{"compound": "GaAlO3", "space_group": "R3c", "system": "uniaxial strain ∥ [0001]: -3%", "method": "SevenNet-l3i5 (machine-learned potential)", "remark": "without LO-TO splitting", "highest-frequency Γ mode without LO–TO splitting [cm⁻¹]": 702}
{"compound": "CrO3", "space_group": "Ama2", "system": "+1.5% uniaxial strain along [001], other dimensions held", "method": "PBE+D3(BJ)", "lowest zone-center optical phonon frequency (negative if imaginary) [cm⁻¹]": 69.33, "relative permittivity ε_r (electronic contribution, averaged over directions)": 4.111, "static refractive index n(0) averaged over directions": 2.027, "experiment": "CrO3 (Ama2): refractive index = 1.874 (film, at 564 nm)"}
{"compound": "high-temperature clinoenstatite (MgSiO3)", "space_group": "C2/c", "system": "uniaxial strain ∥ [001]: -1%", "method": "DFT (PBE)", "V/N [Å3/atom]": 11.2, "experiment": "unstrained MgSiO3 (Pbca): volume = 10.41 Å³/atom (diffraction)"}
{"compound": "MgSnO2", "space_group": "Imma", "system": "+1.5% uniaxial strain along [010]", "method": "SevenNet-l3i5+D3(BJ) (machine-learned potential)", "V/N [Å3/atom]": 16.8}
{"compound": "Rb2KVF6", "space_group": "Fm-3m", "method": "HSE03", "magnetic moment [μ_B/atom]": 0.20}
{"compound": "rock salt PbSe", "space_group": "Fm-3m", "system": "uniaxial strain ∥ [111]: -3%", "method": "DFT (PBE)", "strain energy E_s [meV/atom]": 3.855, "σ (uniaxial, tension positive) [GPa]": -1.322}
{"compound": "MgZn3O4", "space_group": "P3m1", "system": "+1% biaxial strain in the (0001) plane, other dimensions held", "method": "PBEsol+D3", "strain energy E_s [meV/atom]": 2.379, "mean in-plane normal stress in the tension-positive convention [GPa]": 3.062}
{"compound": "TiSnSe4", "system": "2D form, -1.5% equibiaxial in-plane strain", "method": "DFT (PBE)", "work function φ [eV]": 5.52}
{"compound": "alpha-Ti", "space_group": "P6_3/mmc", "system": "+2.4% biaxial (0001) strain at constant perpendicular cell length", "method": "GFN1-xTB (tight binding)", "strain energy E_s [meV/atom]": 26.97, "mean in-plane normal stress in the tension-positive convention [GPa]": 7.669}
{"compound": "Hf2ZrNbO8", "space_group": "Pmm2", "system": "uniaxial strain ∥ [100]: +1%", "method": "DFT (PBEsol)", "V/N [Å3/atom]": 10.8}
{"compound": "AlInGa2O6", "space_group": "R3", "method": "optB88-vdW", "theoretical E_g (direct) [eV]": 2.994}
{"compound": "KLaZrTiO6", "space_group": "P2/m", "method": "MACE-MPA-0 (machine-learned potential)", "lowest zone-center optical phonon frequency (negative if imaginary) [cm⁻¹]": -237.1}